Computed values

Nb2NiAl3 [P63/mmc, hexagonal] / PBEsol / V/N: 14.6 A^3/atom
CuAuIn3 [P2/m, monoclinic] / r2SCAN / V/N: 21.4 A^3/atom
B1 CdS, -4.5% biaxial strain in the (110) plane / r2SCAN / V/N: 19.4 A^3/atom [lab value: unstrained CdS (F-43m): volume = 24.81 Å³/atom (diffraction)]
Ti5WV4 [P4/mmm], at 4 GPa / r2SCAN / V/N: 14.9 A^3/atom
NS2 [P42nm, tetragonal], at 8 GPa / rev-vdW-DF2 / V/N: 15.1 A^3/atom
full-Heusler VFe2Al / PBEsol / V/N: 11.2 A^3/atom
Zr8FeCoZn2 [I4/mmm, tetragonal] / HSE06 (remark: doubtful) / V/N: 19.7 A^3/atom
SiO2 [P6322, hexagonal] / BLYP / V/N: 16.1 A^3/atom [lab value: SiO2 (P3221): volume = 12.56 Å³/atom (diffraction)]
Au3Mg [I4/mmm, tetragonal], -1% uniaxial strain along [001] / r2SCAN / V/N: 17.3 A^3/atom [lab value: unstrained Au3Mg (Cmcm): volume = 16.92 Å³/atom (diffraction)]
SrYAuSe3 [Cmcm, orthorhombic] / PBEsol / V/N: 24.5 A^3/atom
FeMn2PtNi4 [Pmmm, orthorhombic] / PET-OMat-S (machine-learned potential) (remark: not the ground state) / V/N: 12.1 A^3/atom
CClN [R3m, rhombohedral] / SevenNet-0+D3(BJ) (machine-learned potential) / V/N: 20.6 A^3/atom [lab value: CClN (Pmmn): volume = 21.63 Å³/atom (diffraction)]
YOBr [R-3m] / LDA / V/N: 19.7 A^3/atom
CoPt5Si3 [I-4m2, tetragonal] / r2SCAN / V/N: 14.8 A^3/atom
Gd3SnO [Pm-3m, cubic] / PBEsol / V/N: 21.6 A^3/atom
BaAg2ZnSn [Imm2, orthorhombic] / HISS / V/N: 25.3 A^3/atom